Computed values

1. Hf3 O8 Sn1 [#65]: DFT-r2SCAN electron effective mass 0.67 mₑ
2. Ba2TiSnO6 [P4mm], +1% biaxial strain in the (001) plane: DFT-PBE electron effective mass 0.49 mₑ
3. Ga1 N6 Sc5 [#12]: DFT-PBE electron effective mass 0.29 mₑ
4. NaLaZr2O6 [I-42m]: DFT-PBEsol (remark: doubtful) electron effective mass 1.25 mₑ
5. As1 Ga3 P2 [#44], uniaxial [001] strain of +2.4%, laterally clamped: DFT-PBE electron effective mass 0.06 mₑ
6. Nb1 O5 Ta1 [#10]: DFT-r2SCAN (remark: doubtful) electron effective mass 0.72 mₑ
7. Al2 Ga3 In1 P6 [#8], biaxial ε∥ = +2.4%, (100) plane: DFT-PBE electron effective mass 0.12 mₑ
8. TiC (titanium carbide) [#186]: DFT-r2SCAN electron effective mass 0.82 mₑ
9. SrTiO3 (strontium titanate) [#194]: DFT-r2SCAN electron effective mass 0.69 mₑ; vs experiment: SrTiO3 (Pm-3m): electron mass = 1.8 mₑ (roughly, a density-of-states mass, at light doping, below 9 K, from the electronic specific heat, on Nb-doped single crystals)
10. ordered Ga0.5Al0.5Sb [#8]: DFT-PBE electron effective mass 0.09 mₑ
11. Ba1 O6 Sr1 Zr2 [#38], uniaxial [001] strain of +2.4%, laterally clamped: DFT (LDA) electron effective mass 0.53 mₑ
12. ordered ZnS0.5Se0.5 [#160], at 1 GPa: DFT-PBE electron effective mass 0.14 mₑ